At the DFT-r2SCAN level, KBaVO4 [#62] shows an atomic volume of 17 Å^3/atom. As measured, KBaVO4 (Pnma) has a volume of 17.08 Å³/atom (diffraction).
At the HSE06 with spin-orbit coupling level, Hg2ZnS3 [#36] shows a calculated Eg of 1.2 eV.
At the DFT-r2SCAN level, Ce3(PO4)4 [#154] shows a formation energy per atom of -2.9 eV per atom.
According to DFT-HSE06, (CO2)5(BCl3) [#1] has a calculated Eg of 6.6 eV.
At the DFT-r2SCAN level, MgRh2Ge2 [#164] shows a B0 of 134 GPa.
At the r²SCAN+rVV10 level, the Ca7Mg2Sb2Te6(10-11) surface [#164] shows a surface energy per unit area of 0.6 J/m^2.
According to r²SCAN+rVV10, R-diniobium pentoxide has a calculated density of 4.53 g cm⁻³, a decomposition energy (negative if stable) of 29 meV atom⁻¹ and a cohesive energy per atom of 6.87 eV per atom. In the lab, Nb2O5 (phase not stated) shows a density of 4.55 g/cm³ and a cohesive energy of 6.79 eV per atom.
At the r²SCAN+rVV10 level, Ga2Ge2AsTe [#164] shows a shear modulus of 29 GPa and a modulus of elasticity in tension of 72 GPa.